The (100) surface of KAgSe (P4/nmm) (17.8 Å film) was studied in TM, where its theoretical band gap equals 0.57 eV.
Within HSE06+D3(BJ), a free-standing 2D crystal of hafnium niobium telluride (HfNb2Te6) (C2/m, monoclinic) (1-layer-thick film) is found to have a theoretical band gap of 0.00 eV.
The (100) face of Ca-Fe-Sn compound CaFeSn3 (I4mm, tetragonal) (d_slab = 4.7 Å) was studied in HSE06 hybrid DFT, where its theoretical band gap equals 0.00 eV.
Within DFT (PBEsol), BaCdCs2HgS4 (Cm, monoclinic) is found to have a theoretical band gap of 1.44 eV.
A thin film exposing the (001) face of Ag-Zn-Ga compound Ag8Zn2Ga (≈12-Å-thick layer, indices in the ordered crystal's lattice basis) was studied in HSE06 hybrid DFT, where its theoretical band gap equals 0.00 eV.
the Fe-Co-Pd-Ni compound Fe4CoPd2Ni (P4mm, tetragonal) was studied in DFT (PBEsol), where its theoretical band gap equals 0.00 eV.
Within PBEsol+D3(BJ), the (010) face of Ca-Cu-Bi compound CaCuBi (Pnma, orthorhombic) (d_slab = 11.5 Å) (remark: doubtful: the gap is so narrow that the bands may be crossed or inverted) is found to have a theoretical band gap of 0.12 eV.
Within r2SCAN+D3(BJ), titanium tungsten oxide (TiWO3) (C2/m, monoclinic) is found to have a theoretical band gap of 0.00 eV.
Within SOGGA, the (110) face of Fe-Co-Ni compound FeCoNi4 (Pmm2, orthorhombic) (d_slab = 4.0 Å) is found to have a theoretical band gap of 0.00 eV.
Within HSE06 hybrid DFT, MgPb2SSe2 (Imm2, orthorhombic) is found to have a theoretical band gap of 1.01 eV.
In the lab, NaCl (Fm-3m) shows a band gap of 9.0 eV (approximate, optical absorption). Within HSE06@PBE, sodium chloride (NaCl) is found to have a theoretical band gap of 6.51 eV.
Within HSE12, yttrium palladium silicide (YPd7Si2) (I4/mmm, tetragonal) is found to have a theoretical band gap of 0.00 eV.
Within HSE06 hybrid DFT, magnesium cadmium oxide (MgCd3O4) (Pmmm, orthorhombic) (remark: doubtful) is found to have a theoretical band gap of 1.26 eV.
Within DFT-LDA, the (101) face of Y-Rh-Zn compound YRh2Zn2 (P4/mbm, tetragonal) (d_slab = 11.2 Å) is found to have a theoretical band gap of 0.00 eV.
Within M05, AlAsS4 (I-4, tetragonal) is found to have a theoretical band gap of 3.72 eV.
Within r2SCAN meta-GGA, the (100) surface of HfPdGa2 (Pnma) (9.8 Å film) is found to have a theoretical band gap of 0.00 eV.
AgAsBaTe3 (P21/m, monoclinic) was studied in TM (remark: doubtful: the gap is so narrow that the bands may be crossed or inverted), where its theoretical band gap equals 0.12 eV.
Li2AlGaTe4 (Pc) was studied in HSE06 hybrid DFT, where its theoretical band gap equals 2.59 eV.
Within DFT-LDA, H3LiS2 (C2/m, monoclinic) is found to have a theoretical band gap of 3.68 eV.
GeMn6Si (Pm-3, cubic) was studied in HISS, where its theoretical band gap equals 0.00 eV.
TaNbN2 (Imm2) was studied in DFT (PBEsol), where its theoretical band gap equals 0.39 eV.
A thin film exposing the (110) face of Hf-Cu-In compound HfCu2In (thickness ~9 Å, Co replacing the outermost Cu atoms) was studied in HISS, where its theoretical band gap equals 0.00 eV.
AsCu3Te4 (Fmm2, orthorhombic) was studied in mBEEF, where its theoretical band gap equals 0.00 eV.
The (110) surface of Li3NbO4 (Pmn21) (8.5 Å film) was studied in r2SCAN+D3(BJ)-ATM, where its theoretical band gap equals 5.75 eV.
Within r2SCAN+SOC, GeMo3Si5 (Imm2, orthorhombic) is found to have a theoretical band gap of 0.00 eV.
Experiment gives SnSSe (alloy, P-3m1) a band gap of 1.59 eV (nanostructure, diffuse reflectance). Within PBE0@PBE, a sheet of SnSSe (P63mc) (3 layers) is found to have a theoretical band gap of 1.84 eV.
Experiment gives bulk LiGaO2 (Pna21) a band gap of 5.2 eV. The (110) face of lithium gallium oxide (LiGaO2) (I-42d, tetragonal) (d_slab = 6.3 Å) was studied in DFT (PBEsol), where its theoretical band gap equals 2.70 eV.
Within DFT (PBEsol), the (100) surface of La4Ag3Sn (I4/mmm) (8.1 Å film) is found to have a theoretical band gap of 0.00 eV.
Measurements on SrFe2P2 (I4/mmm) find a band gap of 0 eV (a metal, no gap). SrFe2P2 (I4/mmm) was studied in PBEsol+SOC, where its theoretical band gap equals 0.00 eV.
ZrNbI6 (C2/m) was studied in rev-vdW-DF2, where its theoretical band gap equals 0.00 eV.
ruthenium nickel aluminum silicide (Ru2Ni3Al2Si3) (Amm2, orthorhombic) was studied in DFT-LDA, where its theoretical band gap equals 0.00 eV.
Rh2Ni2AsP (P4mm) was studied in HSE06 hybrid DFT, where its theoretical band gap equals 0.00 eV.